First-principles data

N5 P1 Rb2 (No. 69) | PBEsol (remark: doubtful) | reciprocal of the direction-averaged inverse hole effective mass: 2.326 mₑ
lanthanum indium oxide (No. 194), under biaxial strain of +2.4% in the (0001) plane, other dimensions fixed | HSE06 | calculated band gap: 3.49 eV
bismuth oxyselenide (No. 139), -1.5% (110) biaxial strain | WC | cell volume per atom: 17.8 Å3/atom; vs experiment: unstrained Bi2O2Se (I4/mmm): volume = 18.49 Å³/atom (diffraction)
Co-Al compound Co₃Al (No. 225) | HSE06 | lowest q = 0 optical phonon frequency ν_opt (minus sign if imaginary): -454.9 cm^-1
barium silver gold arsenide Ba₂AgAuAs₂ (No. 187) | r²SCAN+SOC | heat of formation: -1.02 eV per atom
Ru-In compound RuIn₂ (No. 70) | HSE06 | calculated band gap: 0.00 eV
magnesium molybdenum arsenide Mg₃MoAs₄ (No. 31) | r2SCAN | me*: 0.98 mₑ
sodium lead iridium hydride NaPbIrH₆ (No. 216) | vdW-DF-cx | heat of formation: -0.22 eV per atom
WC-type tantalum monoarsenide | r2SCAN | calculated band gap: 0.00 eV
cesium magnesium lead telluride Cs₂MgPbTe₄ (No. 121) | PET-OMat-S (machine-learned potential) (remark: without LO-TO splitting) | top zone-centre optical mode: 226 cm^-1
potassium gold bromide K₃Au₂Br (No. 123) | PBEsol | elastic stiffness c33: 31.95 GPa | elastic stiffness c44: 10.19 GPa | ν_VRH: 0.258 | isotropic aggregate VP: 2.422 km s⁻¹ | isotropic aggregate VS: 1.382 km s⁻¹ | θD from elastic constants: 147.6 K
CuGaC4N4 (P-43m), -0.75% uniaxial strain along [111] | r2SCAN | elastic strain energy: 0.055 meV per atom | uniaxial stress σ (positive in tension): -0.118 GPa
zinc bismuth iodide ZnBiI (No. 63) | optPBE-vdW | heat of formation: -0.39 eV per atom
2H-copper aluminum dioxide (No. 194), -0.8% (10-10) biaxial strain | HSE06 | calculated direct gap Eg,dir: 3.911 eV | elastic strain energy: 1.991 meV per atom | ⟨σ∥⟩ (tension positive): -4.067 GPa
Ga2 Mg2 S2 Se3 (No. 164) | HSE06+D3 | lowest q = 0 optical phonon frequency ν_opt (minus sign if imaginary): 30.41 cm^-1
Nb-Ir compound Nb₂Ir₃ (No. 71) | HSE06 | N(E) within ~0.2 eV of EF: 0.585 states/eV per atom | modulus of rigidity (Hill average): 127.0 GPa | modulus of elasticity (Hill average): 333.1 GPa | ν_VRH: 0.312 | isotropic aggregate VP: 5.319 km s⁻¹ | isotropic aggregate VS: 2.782 km s⁻¹
Ge1 Si1 (No. 187), -0.5% (0001) biaxial strain | r2SCAN | elastic strain energy: 0.801 meV per atom | ⟨σ∥⟩ (tension positive): -1.124 GPa
Au-Cd-Cu-Zn compound AuCdCuZn (No. 216) | HSEsol | N(E) within ~0.2 eV of EF: 0.212 states/eV per atom | average vF: 16.11 10⁵ m/s
Ge1 Ir4 Si1 (No. 99) | r2SCAN | N(E) within ~0.2 eV of EF: 0.994 states/eV per atom | direction-averaged ωp: 3.194 eV | ħω_p,ab: 3.089 eV | Drude ħω_p (c-axis component): 3.394 eV | bulk resistivity × MFP, directional mean: 12.46 10⁻¹⁶ Ω m² | resistivity–mean free path product in the basal plane: 12.57 10⁻¹⁶ Ω m²
Ti-Pd-Ir-Au compound TiPdIrAu (No. 119), cell parameters taken from TiPdNiAu | LDA | N(E) within ~0.2 eV of EF: 0.503 states/eV per atom | average vF: 4.245 10⁵ m/s
Ga1 I2 In1 Se2 (No. 8), under biaxial strain of +1.5% in the (010) plane, other dimensions fixed | HSE06+D3(BJ) | calculated direct gap Eg,dir: 2.028 eV | elastic strain energy: 1.725 meV per atom | ⟨σ∥⟩ (tension positive): 0.558 GPa
manganese zinc oxide MnZnO₂ (No. 115) | LDA (VWN) | net spin moment: 1.24 μ_B/atom
potassium tantalum niobium oxide K₂TaNbO₆ (No. 8) | PBEsol (remark: without LO-TO splitting) | top zone-centre optical mode: 822 cm^-1
MnHg3Se4 (P-42m) | N12 | maximum local spin moment: 4.075 μ_B